First-principles data

formula & space group & case & method & remark & result & experiment \\
\hline
ZnGeN2 & R3m & +2.25% shear strain between [11-20] and [1-100] & DFT (LDA) & doubtful: the gap is so narrow that the bands may be crossed or inverted & calculated band gap 0.02 eV & unstrained ZnGeN2 (orthorhombic, Pna21): band gap = 3.3 eV (direct) \\
hexagonal TiMn$_{2}$ & P6$_{3}$/mmc, no. 194 & - & revTPSS & - & formation energy -0.27 eV/atom & formation enthalpy = -86.75 kJ/mol (298 K, drop calorimetry) \\
rhombohedral ScAlO$_{3}$ & R3c, no. 161 & - & HSEsol & - & calculated band gap 6.56 eV & - \\
trigonal VSnS$_{4}$ & P3m1, no. 156 & - & MACE-MPA-0+D3(BJ) (machine-learned potential) & - & bulk modulus 45 GPa & - \\
tetragonal Li$_{3}$Cl$_{2}$F & I4/mmm, no. 139 & - & revPBE & - & calculated band gap 6.45 eV & - \\
rhombohedral CaNb$_{2}$V$_{2}$O$_{11}$ & R$\bar{3}$m, no. 166 & - & PBE+U & - & formation energy -2.83 eV/atom & - \\
Sc2Ge2S5 & P-3m1 & - & DFT-PBE & - & hole mass (harmonic mean over directions) 0.571 m_e & - \\
rhombohedral In$_{4}$Ga$_{3}$As$_{7}$ & R3m, no. 160 & R3m order with 14% unlike pairs & DFT-PBE & - & formation energy -0.26 eV/atom & - \\